Benchmark for LuPt2Si2 (I4/mmm)

Lattice constant a: calculated: PBEsol 4.102 Å; r2SCAN 4.141 Å | lab: 4.095 Å (diffraction)
Volume: calculated: r2SCAN+rVV10 16.55 Å³/atom; PET-OMat-S (machine-learned potential) 16.98 Å³/atom; MACE-MPA-0 (machine-learned potential) 16.75 Å³/atom; r2SCAN 16.72 Å³/atom; HSE06 16.77 Å³/atom; HSEsol 16.42 Å³/atom; PBEsol 16.47 Å³/atom; PBE 17.05 Å³/atom | lab: 16.67 Å³/atom (diffraction)
Lattice constant c: calculated: r2SCAN 9.761 Å; PBEsol 9.788 Å | lab: 9.939 Å (diffraction)